[MACE-MPA-0 (machine-learned potential)] RhPtCo₃Al₁₀ (Pm), neutral aluminum vacancy defect (Vac_Al) (site 6 of 10), 30-atom host supercell, chemical potentials taken from the elemental phases: ΔEf = 1.93 eV
[DFT-PBE] PbGeCSi (R3m), (11-20) surface, 7.6 Å film: calculated energy band gap = 0.00 eV
[DFT (LDA)] (001)-oriented LiF surface (Fm3̄m), t_film = 5.9 Å: valence band maximum below the vacuum level = 8.02 eV [experimental value: LiF (Fm-3m): ionisation energy = 12 eV (photoemission threshold, Eg + Ea)]
[AM05] CuTaS₃ (Pnma): calculated lowest direct bandgap = 0.348 eV [experimental value: band gap = 1.24 eV (photoluminescence)]
[PBE+D3(BJ)] TaTe₂ (P6₃mc): calculated energy band gap = 0.00 eV [experimental value: TaTe2 (C2/m): band gap = 0 eV (metallic, no gap)]
[DFT-PBEsol] MgAg (R3̄m), neutral carbon interstitial (Cᵢ), in the magnesium-rich limit, using a cell of 32 atoms: ΔEf = 2.55 eV
[MACE-MPA-0 (machine-learned potential)] (110)-oriented Be₂MnCo surface (Fm3̄m), t_film = 3.7 Å: surface energy per unit area = 2.07 J/m^2
[PBE+D3] Al₂H₃P₃O₉ (P6₃/m), chlorine-on-oxygen substitution (Cl_O) (2-fold site), on 1 of 18 sublattice sites (remark: doubtful: it includes the strain energy of another functional's geometry): substitution energy E_sub = 4.44 eV
[PET-OMat-S (machine-learned potential)] Fe₄Cu₂PtNi (Amm2): G_VRH = 65.93 GPa, Hill-averaged Young's modulus = 174.4 GPa, highest Gamma-point phonon wavenumber of the calculated cell = 265.6 cm-1, alloy formation enthalpy from the P6̄m2 parent compounds Fe₆PtNi and Cu₆PtNi = -1.405 meV per atom, Voigt-Reuss-Hill Poisson ratio ν_VRH = 0.323, speed of sound (longitudinal, polycrystalline) = 4.965 km s⁻¹
[MACE-MPA-0 (machine-learned potential)] ordered AlP₀.₂As₀.₈ (R3m): G_VRH = 36.65 GPa, Hill-averaged Young's modulus = 96.42 GPa, C11 = 144.4 GPa, C12 = 62.77 GPa, C13 = 53.74 GPa, C33 = 153.8 GPa
[MS2] ordered Hf₀.₅Zr₀.₅N (P4/mmm), -0.8% biaxial strain in the (001) plane: N(E) within ~0.4 eV of EF = 0.292 states/eV per atom
[DFT-PBE] ordered Sb₂S₁.₅Te₁.₅, tin-on-antimony substitution (Sn_Sb) (next to 1 S) in a sheet, on 1 of 8 sublattice sites (remark: doubtful): work function Φ = 5.64 eV
[PBE+D3(BJ)] W3S5Te (Cm), sheet, 1 layer: energy of cleavage = 0.55 J/m^2
[PET-OMAD-S (machine-learned potential)] (010)-oriented InGa₂P₃ surface (Imm2), t_film = 17.7 Å: surface energy per unit area = 0.83 J/m^2
[DFT-PBEsol] (112̄0)-oriented ordered Ta₀.₅Nb₀.₅C surface (P6̄m2), t_film = 9.1 Å: work function Φ = 3.98 eV
[DFT-HSE06] W3MoS8 (Cm), sheet, 2 layers (remark: doubtful): EA = 3.73 eV
[SevenNet-l3i5 (machine-learned potential)] AgCuAl2O4 (P-6m2): C44 = 17.40 GPa
[DFT-PBE] WMoSi4, (010) film, about 8 Å thick ({001} on the underlying tetragonal axes), with As for the outermost Si: work function Φ = 4.79 eV
[DFT-PBEsol] ZrTiO4 (C2/m), Nb substituting for Ti, 1 in 6: substitution energy E_sub = 1.51 eV
[DFT-PBEsol] Li₃La₃Si₄ (Amm2): volume per atom = 22.1 Å³/atom
[PBE+D3(BJ)] Mo₃S₄SeTe (Cm), 2D sheet, 2-layer slab: orientationally averaged effective hole mass (harmonic average) = 1.516 mₑ
[spline MEAM (force field)] Mo (Im-3m), (110) surface, 20.1 Å film: surface energy per unit area = 2.62 J/m^2 [experimental value: Mo (Im-3m): mean surface energy = 1.96 J/m² (at melting point)]
[PET-OMAD-S (machine-learned potential)] (112̄0)-oriented Al₄PBi₂Sb surface (P3m1), t_film = 4.3 Å: surface energy per unit area = 0.44 J/m^2
[SCAN] (110)-oriented zinc-blende SiC surface, film thickness: 4.6 Å, termination: H: calculated energy band gap = 3.08 eV [experimental value: bulk SiC (3C, F-43m): band gap = 2.2 eV (bulk)]